pyrochlore-type Sc2Si2O7: calculated and measured properties

Lattice constant a. Calculations give 9.301 Å with r²SCAN and 9.269 Å with HSE06. Experiment gives 9.287 Å (powder, X-ray diffraction).

Density. Calculations give 4.304 g/cm³ with HSE06, 4.28 g/cm³ with r²SCAN, 4.3 g/cm³ with r²SCAN+rVV10 and 4.36 g/cm³ with r²SCAN0. Measurements give 4.28 g/cm³ (pyrochlore).